First-principles data

Q: What does PBE give for Cd5S3Se2 (R3m)?
A: The mean atomic volume is 28 Å3/atom.

Task: estimate the Stillinger-Weber (force field) result for Cd3SSeTe (Imm2) (+2% biaxial strain in the (001) plane).
Answer: mean atomic volume 29 Å3/atom

Task: estimate the MACE-MPA-0 (machine-learned potential) result for Cu$_{2}$Ba$_{4}$O$_{3}$Se$_{3}$ (Cm, no. 8) (remark: doubtful: it relaxed to a cell whose proportions differ from the given one's by over 8%).
Answer: mean atomic volume 26 Å3/atom

Q: What does PBE give for GaSc$_{2}$N$_{3}$ (P-6m2, no. 187) (P3m1 ordering, 33% unlike pairs)?
A: The mean atomic volume is 13 Å3/atom.

Task: estimate the Tersoff (force field) result for 4H-Ge (P6$_{3}$/mmc, no. 194).
Answer: mean atomic volume 23 Å3/atom
In experiments on Ge (Fd-3m), the volume is 22.64 Å³/atom (298 K, diffraction).

Task: estimate the PBE result for Nb$_{5}$ZrN$_{6}$ (Cmmm, no. 65) (under 12 GPa).
Answer: mean atomic volume 11 Å3/atom

Task: estimate the PBEsol result for B20 NiSi (P2$_{1}$3, no. 198).
Answer: mean atomic volume 11 Å3/atom
Measurements on NiSi (Pnma) find a volume of 12.15 Å³/atom (diffraction).

Q: What does SevenNet-l3i5+D3(BJ) (machine-learned potential) give for ordered MoSe$_{1.5}$Te$_{0.5}$ (P3m1, no. 156)?
A: The mean atomic volume is 21 Å3/atom.

Q: What does PBEsol give for Hf6AlBSb (P-6)?
A: The mean atomic volume is 19 Å3/atom.

Q: What does PBEsol give for GaInAsSb (C2/m) (at 2 GPa)?
A: The mean atomic volume is 22 Å3/atom.

Task: estimate the PBE result for ZrSi$_{2}$O$_{6}$ (C2, no. 5).
Answer: mean atomic volume 16 Å3/atom

Q: What does MACE-MPA-0 (machine-learned potential) give for TiMoGe4 (P2/c)?
A: The mean atomic volume is 16 Å3/atom.

Task: estimate the AM05 result for B2 PtTi.
Answer: mean atomic volume 15 Å3/atom
As measured, it has a volume of 16.26 Å³/atom (diffraction).

Task: estimate the r2SCAN result for Sn$_{2}$Li$_{7}$ (Cmmm, no. 65) (+1.5% [010] uniaxial strain).
Answer: mean atomic volume 18 Å3/atom
In experiments on unstrained Sn2Li7 (Cmmm), the volume is 17.84 Å³/atom (diffraction).

Q: What does EAM (force field) give for D023 ZrAl3 (I4/mmm) (at 6 GPa)?
A: The mean atomic volume is 17 Å3/atom.
Measurements on ZrAl3 (I4/mmm) at ambient pressure find a volume of 17.34 Å³/atom (diffraction).

Q: What does PBEsol give for ordered In$_{0.5}$Sc$_{0.5}$N (P3m1, no. 156) (under 6 GPa)?
A: The mean atomic volume is 14 Å3/atom.